Calculated properties

At the r2SCAN+rVV10 level, HgSnBi2(11-20) surface in R-3m (8.8 Å film) shows a calculated band gap of 0.00 eV.

According to PET-MAD-S 1.6 (machine-learned potential), Sc4Sb3S in Cmmm has a formation energy of -1.34 eV/atom.

At the r2SCAN level, ordered Al0.5Ga1.5Se2Te0.5S0.5 in Pm (remark: doubtful) shows a hole eff. mass (directional harmonic avg.) of 0.638 m₀.

At the PBEsol level, SrBiO3 in C2/m shows an average volume per atom of 15.5 Å3/atom. In the lab, SrBiO3 (P21/c) shows a volume of 15.38 Å³/atom (diffraction).

At the MACE-MPA-0 (machine-learned potential) level, ordered Hf0.5Ti0.5S2 in Imma (remark: doubtful: the cell and its end members may not have kept one structure) shows a mixing energy relative to TiS2 and HfS2 in the Fd-3m structure of 4.934 meV/atom.

At the HSE06 level, Al_{P}^{0} in ordered AlP0.25As0.75 in Pm (32-atom cell) shows a calculated largest spacing between adjacent energy levels near the Fermi level of 0.838 eV, a calculated HOMO-LUMO gap of 0.586 eV, a M_tot per cell of 2 Bohr magnetons and a maximum local spin moment of 0.166 Bohr magnetons.

According to r2SCAN, HfPtGe in Pnma has an average volume per atom of 16.7 Å3/atom.

According to r2SCAN, a neutral Pd vacancy in ScTiPd2 in P4/mmm (32-atom cell) has a mean density of states in a window of roughly ±0.4 eV centred on EF of 1.045 states/eV per atom.

At the HSE06 level, ScAgSe2(100) surface in P212121 (4.0 Å film) shows a ⟨dNN⟩ of 2.647 Å, a film thickness t from the outermost nuclear positions of 2.560 Å and a separation of the closest pair of atoms of 2.603 Å.

At the r2SCAN level, v_{Ru}^{0} in ScRuFe2C in P4/mmm (30-atom cell, from the pure elements) shows an energy of formation of 0.83 eV.

At the LDA level, ordered Sr3Hg2Sn0.5Ge1.5 in C2 shows a mean density of states in a window of roughly ±0.4 eV centred on EF of 0.581 states/eV per atom.

According to optB88-vdW, La6AlSb2(10-10) surface in P-62m (7.3 Å film) (remark: doubtful: it includes the strain energy of another functional's geometry) has a specific surface energy of 0.94 J/m2.

According to HSE06, Rb4Hg2O(110) surface in C2/m (12.4 Å film) has a calculated band gap of 0.00 eV.

According to MS1, the (10-10) surface of MgPb3S2Se2 in R-3m (5.9 Å film) has an IP of 4.87 eV.

According to HSE06, Ru3ZnSi2(110) surface in P4/mmm (8.2 Å film) has a mean density of states in a window of roughly ±0.2 eV centred on EF of 0.335 states/eV per atom.

At the r2SCAN level, a (110) film of YNiCu (about 9 Å thick (on the ordered crystal's own axes)) shows a work function φ of 3.22 eV.

According to PBEsol, a neutral Sb vacancy (site 1 of 2) in B5PAs2Sb2 in Imm2 (50-atom cell, from the pure elements) has an energy of formation of 4.16 eV.

According to r2SCAN+D3(BJ)-ATM, the (100) surface of InAl4P5 in I-4 (17.5 Å film) has a specific surface energy of 1.84 J/m2.

At the r2SCAN+D4 level, MgCu3Zn2 in P63/mmc shows a mean density of states in a window of roughly ±0.4 eV centred on EF of 0.233 states/eV per atom.

According to r2SCAN+rVV10, the (100) surface of Fe2Pt2Ni5 in C2/m (12.0 Å film) (remark: doubtful: it includes the strain energy of another functional's geometry) has a specific surface energy of 2.12 J/m2.

According to LDA, Al_{Mg} in Ba4Mg3 in Cmmm (1 in 12) (remark: doubtful: it includes the strain energy of another functional's geometry) has a ΔE_sub of -0.06 eV.

At the r2SCAN level, Au_{Cu} (next to 6 Al and 6 Cu) in AgCu4Al3 in P3m1 (25% Au) shows a unit cell dimension a of 2.827 Å, a c-axis lattice parameter of 16.95 Å, an average distance from the impurity site to the 12 nearest atoms of 2.810 Å and a change in cell volume per atom of 6.555 %.

According to PBEsol, the (110) surface of Y5IrZn4 in P4/mmm (7.4 Å film) has a specific surface energy of 1.21 J/m2.

According to r2SCAN, Hf2CuGe2(010) surface in C2/m (5.7 Å film) has a mean density of states in a window of roughly ±0.2 eV centred on EF of 0.779 states/eV per atom.

According to r2SCAN, W2MoGe3Si3 in I4mm has an average volume per atom of 14.2 Å3/atom.

At the HSE06 level, a Rb substitutional on K (8-fold site) in K2As3 in Fmmm (1 in 12) shows a calculated largest spacing between adjacent energy levels near the Fermi level of 0.910 eV and a calculated HOMO-LUMO gap of 0.910 eV.

According to HSE12s, KBiSSe(11-20) surface in R3m (8.3 Å film) has an IP of 4.86 eV.

According to PBEsol, ScInTe2(11-20) surface in R-3m (10.4 Å film) has a specific surface energy of 0.54 J/m2.

According to PBEsol, Au6Zn8Ga in R-3 has a lowest optical-branch frequency at the BZ center (negative for an imaginary mode) of 34.68 cm⁻¹.

According to HSE06, CsBeCl3 in C2/m has an average volume per atom of 30.2 Å3/atom.

At the PBEsol level, strontium digermanide(11-20) surface in R-3m (8.2 Å film) shows a specific surface energy of 0.74 J/m2.

According to r2SCAN, v_{Ni}^{0} in ScNi4Ga in F-43m (24-atom cell) has an average nearest-neighbor outward relaxation at the defect site of -0.058 Å and a largest displacement of a host atom of 0.110 Å.